Within MS1, FrKScAgCl6 (F-43m) is found to have a formation energy of -1.9 eV/atom. ordered Zr0.5Hf0.5S1.5Te0.5 (Cm) was studied in DFT-LDA (remark: doubtful: it includes the strain energy of another functional's geometry), where its formation energy equals -1.6 eV/atom. arsenopyrite-type FeSbS was studied in DFT (PBEsol), where its formation energy equals -0.5 eV/atom. Within DFT (PBEsol), TiPd4 (I4/m) is found to have a formation energy of -0.5 eV/atom. Within HSE06 hybrid DFT, Pt5Ge2 (C2/c) (remark: doubtful: it includes the strain energy of another functional's geometry) is found to have a formation energy of -0.5 eV/atom. Within r2SCAN meta-GGA, V2Ru3Ge2 (R3m) is found to have a formation energy of -0.4 eV/atom. IrBiSb (P21/c) was studied in r2SCAN+D3(BJ)-ATM, where its formation energy equals -0.3 eV/atom. AuAg2In (I4/mmm) was studied in OFR2 (remark: doubtful: it includes the strain energy of another functional's geometry), where its formation energy equals -0.1 eV/atom. Ba2Pt2Au2BiAsSb2 (Pm) was studied in r2SCAN meta-GGA, where its formation energy equals -0.8 eV/atom. K2HgGeSe4 (I-42m) was studied in vdW-DF3-opt1 (remark: doubtful: it includes the strain energy of another functional's geometry), where its formation energy equals -0.7 eV/atom. Ni5Ru3Si12 (C222) was studied in WC (remark: doubtful: it includes the strain energy of another functional's geometry), where its formation energy equals -0.3 eV/atom. SrCa2Ga (P4/mmm) was studied in PET-OMat-S (machine-learned potential), where its formation energy equals -0.2 eV/atom. Within HSE06 hybrid DFT, HfZr2Ag (P4/mmm) (remark: doubtful: it includes the strain energy of another functional's geometry) is found to have a formation energy of -0.1 eV/atom. Rh8Cu (I4/mmm) was studied in optB86b-vdW (remark: doubtful: it includes the strain energy of another functional's geometry), where its formation energy equals 0.1 eV/atom. NbV4W5 (P4/mmm) was studied in HSE06 hybrid DFT (remark: doubtful: it includes the strain energy of another functional's geometry), where its formation energy equals -0.1 eV/atom. Within r2SCAN+D3(BJ), a sheet of Ca3Cu2O4Br2 (I4/mmm) (1 layer) is found to have a formation energy of -2.2 eV/atom. Within MACE-MPA-0 (machine-learned potential), ZrPd2Cu (Pmmn) is found to have a formation energy of -0.6 eV/atom. Within PET-MAD-S 1.6 (machine-learned potential), ordered BaSn0.75Ge2.25 (Cm) is found to have a formation energy of -0.4 eV/atom. Ca2VIr3 (P63/mmc) was studied in HSE06 hybrid DFT (remark: doubtful: it includes the strain energy of another functional's geometry), where its formation energy equals -0.5 eV/atom. Cd4HgS3Se2 (Imm2) was studied in DFT-LDA (remark: doubtful: it includes the strain energy of another functional's geometry), where its formation energy equals -0.5 eV/atom. Within vdW-DF2, La6RuSn2 (P-62m) (remark: doubtful: it includes the strain energy of another functional's geometry) is found to have a formation energy of -0.4 eV/atom. YbCdSn (P-62m) was studied in SevenNet-0 (machine-learned potential), where its formation energy equals -0.6 eV/atom. Within r2SCAN-L, YRhBi2 (P4/nmm) (remark: doubtful: it includes the strain energy of another functional's geometry) is found to have a formation energy of -0.6 eV/atom. Measurements on TiSi2 (Fddd) find a formation enthalpy of -160 kJ/mol (mass spectrometry). Within rev-vdW-DF2, C49 TiSi2 (Cmcm) (remark: doubtful: it includes the strain energy of another functional's geometry) is found to have a formation energy of -0.6 eV/atom.